First-principles data

formula	space group	system	expt.	theory	remark	result
Cs3HF2	Immm	(001) surface, 6.4 Å film	-	PBEsol+D3(BJ)	doubtful: it includes the strain energy of another functional's geometry	E_surf 0.43 J/m^2
Al1 Ga1 O3	R-3, #148	(11-20) slab, 7.4 Å thick film	Al1 Ga1 O3 (alloy, R-3c): band gap = 6.45 eV (film, XPS energy-loss onset)	HSE06@PBE	-	computed band gap Eg 3.90 eV
Al3 Cu1 Ni1	P3m1, #156	-	-	SevenNet-l3i5 (machine-learned potential)	-	single-crystal elastic constant C44 40.79 GPa
ordered Zr₀.₅Ti₀.₅Sn	Pmn2₁, #31	In on the Sn site (In(Sn)) (10-fold site), 1 of 16 replaced	-	r2SCAN	-	lattice parameter a 4.232 Å; lattice parameter b 7.275 Å; cell parameter along the c axis 5.618 Å; average bond length at the dopant site (10 nearest neighbors) 3.024 Å; relative change in mean atomic volume 0.045 %
Al6 Ga1 P7	Cm, #8	Cd on the Al site (Cd(Al)) (site 3 of 6), 1 of 18 replaced	-	r2SCAN	-	lattice parameter a 16.95 Å; lattice parameter b 3.877 Å; cell parameter along the c axis 9.520 Å; average bond length at the dopant site (4 nearest neighbors) 2.524 Å; relative change in mean atomic volume 0.943 %
Cr3 Fe2	C2/m, #12	-	-	MEAM (force field)	-	V/N 11.9 Å³ per atom
Co1 Cu4 Ni2 Pt1	P4/mmm, #123	-	-	PBE	-	mean density of states in a window of roughly ±0.4 eV centred on EF 1.138 states/eV per atom; spin polarisation near the Fermi level -48.55 %; largest local spin magnetic moment μ_spin 1.759 Bohr magnetons; mixing enthalpy with respect to P4/mmm PtCoNi₆ and P4/mmm PtCoCu₆ 39.76 meV per atom
Cu2GaAlO4	P-3m1	neutral Ga vacancy, 32-atom cell	undoped CuAl0.5Ga0.5O2 (alloy, R-3m): band gap = 2.84 eV (optical absorption)	r2SCAN	-	computed width of the largest electronic gap close to EF 1.631 eV; computed ε(lowest unoccupied) − ε(highest occupied) 0.000 eV
skutterudite cobalt triarsenide	-	neutral Co interstitial (Coᵢ), supercell size: 32 atoms, chemical potential limit: Co-rich	-	MACE-MPA-0+D3(BJ) (machine-learned potential)	-	energy of formation 1.25 eV
AlAsS2Se2	P-4	Sb substituting for As, 1 in 4	-	PBE+D3	-	computed width of the largest electronic gap close to EF 1.168 eV; computed ε(lowest unoccupied) − ε(highest occupied) 1.168 eV
FeCo2	I4/mmm	(001) surface, 10.6 Å film	-	PET-OMat-S (machine-learned potential)	-	E_surf 2.69 J/m^2
InGaAs2	P3m1	(11-20) surface, 10.3 Å film	Ga0.5In0.5As (alloy): band gap = 0.8 eV (polycrystal, 100 K, direct, n = 5e16 to 2.5e18 cm-3, photoconductivity)	HSE06	-	computed band gap Eg 1.65 eV